Simulation summary

Within hybrid DFT (HSE06), Cd2Zn3S2Se3 in Imm2 (-2.25% uniaxial strain along [010]) is found to have a calculated band-gap energy of 2.1 eV.

YAcK₂Se₄ in P2/m was studied in DFT (r2SCAN), where its directionally averaged hole effective mass (harmonic mean) equals 0.571 mₑ.

Within hybrid DFT (HSE06), Zn₂Cd₂CaS₅ in R3m is found to have a minimum optical phonon frequency ω_min at the Γ point (imaginary modes negative) of 20.23 cm-1.

Within DFT (r2SCAN), wurtzite-derived Mg₂PN₃ is found to have a lattice parameter a of 9.712 angstrom, a lattice parameter b of 5.645 angstrom, a c of 4.692 angstrom, a crystallographic density Dx of 3.140 g/cc, a mean NN distance of 1.777 angstrom and an average distance between Mg and its 4 nearest neighbours of 2.098 angstrom. Experiment gives it a = 9.759, b = 5.635, c = 4.743 Å (diffraction, on the paper's own axes).

Within WC, InP is found to have a V/N of 25 A^3/atom. Experiment gives it a volume of 25.27 Å³/atom (diffraction).

Within MACE-MPA-0 (machine-learned potential), CuMo₃ in Immm is found to have an E_form of 0.2 eV atom⁻¹.

Ag₂CuSc₂ in I4/mmm was studied in DFT (r2SCAN), where its electronic DOS in a window of about ±0.4 eV centered on the Fermi energy equals 0.644 states/eV per atom and its highest phonon frequency at q = 0 for the cell used in the calculation equals 234.8 cm-1.

La₃TeS₂ in P3̄m1 was studied in PET-OMat-S (machine-learned potential), where its C44 equals 52.81 GPa, its Poisson's ratio (Hill) equals 0.308, its longitudinal acoustic velocity (polycrystalline average) equals 4.237 km/s, its transverse acoustic velocity vT in polycrystalline form equals 2.233 km/s and its θD from elastic constants equals 244.6 K.

Within DFT (LDA), enargite-type Cu₃PS₄ (ε_biax = -0.5% in the (010) plane) is found to have a V/N of 16 A^3/atom. In the lab, unstrained Cu3PS4 (Pmn21) shows a volume of 17.52 Å³/atom (diffraction).

Within rVV10, SnNbTa in I4mm is found to have an electronic DOS in a window of about ±0.2 eV centered on the Fermi energy of 0.493 states/eV per atom and a ⟨vF⟩ of 4.464 10⁵ m/s.

Within WC, Al₃NiIr₂Ti₃ in P6̄2m (ε_biax = +3% in the (0001) plane) is found to have an electronic DOS in a window of about ±0.2 eV centered on the Fermi energy of 0.514 states/eV per atom.

ordered Hg₀.₇₅Zn₀.₂₅Se in I4̄2m was studied in hybrid DFT (HSE06), where its V/N equals 28 A^3/atom.